How well do first-principles methods describe Ba10Al3Ge7 (P63/mcm)?

Volume: calculated: r2SCAN meta-GGA 34.51 Å³/atom | measured: 33.89 Å³/atom (diffraction)
Density: calculated: r2SCAN meta-GGA 4.72 g/cm³ | measured: 4.77 g/cm³ (direct density measurement)